Crystal & Symmetry & Case & Theory & Theoretical energy band gap [eV] & measured \\
\hline
Ti₂Ir₂SiGe & P6̄m2 & - & N12-SX & 0.00 & - \\
La2Ni2Au & Cmmm & - & PBEsol+DMFT & 0.00 & - \\
Bi2O3 & P-3m1 & - & HSE & 2.02 & Bi2O3 (phase not stated): band gap = 2.8 eV (n-type electrode) \\
SrNiPdGaSi & P4/nmm & superlattice period 1 + 1 & WC & 0.00 & - \\
Ca₄AgAuO₆ & C2/m & superlattice period 2 + 2 & GGA-PBEsol & 0.00 & - \\
chalcopyrite zinc tin antimonide & - & - & GW (G0W0 from r2SCAN) & 0.49 & band gap = 0.4 eV (chalcopyrite, 298 K) \\
delafossite silver indium oxide & - & - & GGA-PBEsol & 0.26 & optical gap = 2.1 eV (from a Tauc plot, at an unstated temperature, by diffuse reflectance, on a powder) \\
Cu₂C₂N₂SeS & Pc & superlattice period 2 + 2 & HSE & 3.29 & - \\
SnGeS₄ & P222₁ & superlattice period 2 + 2 & r²SCAN & 2.65 & - \\
LaCuAu₂ & Cmcm & - & r2SCAN+SOC & 0.00 & - \\
BaCa2Zn2In2 & R-3m & - & HSEsol & 0.00 & - \\
2H delafossite YCuO₂ & - & - & WC & 2.63 & YCuO2 (phase not stated): optical gap = 3.5 eV \\